r²SCAN run on Ba2TcO5 (space group Pnma) finished: volume per atom = 15.1 Å^3/atom
r²SCAN run on KLaSiO4 (space group Pnma) finished: volume per atom = 13.9 Å^3/atom
r²SCAN run on Y2HfO5 (space group Pnma) finished: volume per atom = 13.7 Å^3/atom
GGA-PBEsol run on W2OsN (space group P-6m2) finished: volume per atom = 12.4 Å^3/atom
r²SCAN run on Ni3InAs (space group P-6m2) finished: volume per atom = 14.1 Å^3/atom
r2SCAN+rVV10 run on RbHf2Ta5Bi (space group P4/nmm), no spin finished: volume per atom = 23.9 Å^3/atom
r2SCANh run on AgSbO3 (space group Pnn2) finished: volume per atom = 13.7 Å^3/atom; vs measured: AgSbO3 (Fd-3m): volume = 13.44 Å³/atom (298 K, diffraction)
HSE run on CuSc5Hf2Ta8O32 (space group P2) finished: volume per atom = 11.7 Å^3/atom
r²SCAN run on LiMgTiSbO6 (space group R3) finished: volume per atom = 10.3 Å^3/atom
r2SCAN+rVV10 run on Ti5S2 (space group I4/mmm) finished: volume per atom = 16.4 Å^3/atom
r2SCAN+D4 run on SbTe2 (space group R-3m) finished: volume per atom = 32.5 Å^3/atom
r2SCAN+rVV10 run on Li2Te (space group Pnma) finished: volume per atom = 21.2 Å^3/atom; vs measured: Li2Te (Fm-3m): volume = 22.93 Å³/atom (diffraction)